Computed values

SCAN+rVV10 gives trigonal Ca2LaO3 (P-3m1) a mean density of states in a window of roughly ±0.2 eV centred on EF of 0.205 states/eV per atom.
r²SCAN gives alpha-lithium antimonide (remark: doubtful: the cell isn't fully relaxed) a cell volume per atom of 19.7 Å³ per atom. Measurements on it find a volume of 19.88 Å³/atom (diffraction).